Simulation summary

r2SCAN gives Li2CdThTe4 (P2/m) a theoretical smallest direct gap of 1.317 eV.

MACE-MPA-0 (machine-learned potential) predicts that Co4Si (I4/m) (-1% uniaxial strain along [001]) (remark: without LO-TO splitting) has a top optical phonon of 267 cm-1.

PBEsol predicts that rutile TiO2 (P4_2/mnm) (+3.6% shear, axes [110] and [001]) (remark: doubtful: two programs disagree under PBEsol) has a lowest optical phonon at the zone centre (negative if imaginary) of -66.09 cm⁻¹.

LDA predicts that B4 MgSe ((0001)-plane biaxial strain: -1%) has a volume of 25.6 Å³/atom.

HSE12s+SOC gives Ta6O (C2/m) ((001)-plane biaxial strain: +1.2%) a volume of 16.4 Å³/atom.

HSE06 predicts that In3AlNSb3 (Amm2) (+4.5% shear, axes [010] and [001]) has a density of states within about 0.2 eV of the Fermi level of 0.158 states/eV per atom, an energy relative to the unstrained cell of 5.405 meV/atom and a shear stress of 1.314 GPa.

PBEsol gives SrCuAsF (P4/nmm) a lowest optical phonon at the zone centre (negative if imaginary) of 56.89 cm⁻¹.

PBEsol gives MgYScPd2 (I-4m2) (remark: without LO-TO splitting) a top optical phonon of 331 cm-1.

PBEsol predicts that HgTl2ClF (I-4m2) has a mean electronic relative permittivity of 5.205 and a long-wavelength refractive index (mean over directions) of 2.281.

PET-MAD-S 1.6 (machine-learned potential) predicts that sphalerite ZnSe ((110)-plane biaxial strain: -2%) has a volume of 22.1 Å³/atom. In experiments on unstrained ZnSe (F-43m), the volume is 22.55 Å³/atom (diffraction).

PBEsol predicts that RbHgInF6 (P312) has a mean electron mass of 0.71 m_e.

HSE06 predicts that Ca2HgNP (P4/mmm) has an energy of formation of -0.55 eV/atom.

PBEsol predicts that MgLa2GeO6 (R-3) (+1% uniaxial strain along [11-20]) (remark: doubtful: the cells may differ in a second way, such as a distortion that only some of them made, so their differences needn't come from the stated change) has an energy relative to the unstrained cell of 0.242 meV/atom.

HSE03 gives BaIrSiO6 (P312) a net moment of 0.33 μB/atom.

MACE-MPA-0 (machine-learned potential) gives scheelite-type CaMoO4 (I41/a) (+1% biaxial strain in the (110) plane) a volume of 14.0 Å³/atom. Measurements on unstrained CaMoO4 (I41/a) find a volume of 12.98 Å³/atom (diffraction).

optB88-vdW gives CaLaIrRuSn2 (Pmm2) a theoretical band gap of 0.00 eV.

AM05 predicts that Rh3Sn (P6_3/mmc) has a density of states within about 0.2 eV of the Fermi level of 0.822 states/eV per atom.

r2SCAN gives NbInGa (Cmcm) a theoretical band gap of 0.00 eV.

SevenNet-0 (machine-learned potential) gives Sr2ZnCdO2Se2 (Cm) a bulk modulus of 50 GPa.

rVV10+SOC predicts that ZrTi2NbN4 (P4/mmm) has a density of states within about 0.2 eV of the Fermi level of 0.425 states/eV per atom.

PBEsol gives Al4PAs2Sb (R3m) (under 6 GPa) a lowest optical phonon at the zone centre (negative if imaginary) of 38.73 cm⁻¹, a mean lattice thermal conductivity at 300 K of 14.26 W/(m K), a lattice thermal conductivity across the c axis at 300 K of 17.96 W/(m K) and a mean lattice thermal conductivity at 300 K with a single isotope of each element of 14.32 W/(m K).

HSE06 predicts that Na2BaO2 (P-3m1) has a volume of 16.8 Å³/atom.

PET-MAD-S 1.6+D3(BJ) (machine-learned potential) predicts that Cu2ZnSiSeSTe2 (Cm) has a highest zone-centre vibration of the computed cell of 418.2 cm⁻¹ and an energy of mixing from Cu2ZnSiS2Te2 and Cu2ZnSiSe2Te2 in the Fmm2 structure of -1.114 meV/atom.

HSE06 gives MnPtF6 (R-3) (+1% uniaxial strain parallel to [11-20]) a lattice constant c of 13.94 Å, a density of 5.253 g/cm³, a mean distance to the nearest neighbour of 1.955 Å, a shortest distance from Pt to its first shell of neighbours of 1.934 Å and a longest distance from Pt to its first shell of neighbours of 1.934 Å. As measured, unstrained MnPtF6 (LiSbF6 type, R-3) has a = 5.09, c = 14.23 Å (powder) and a density of 5.64 g/cm³ (powder).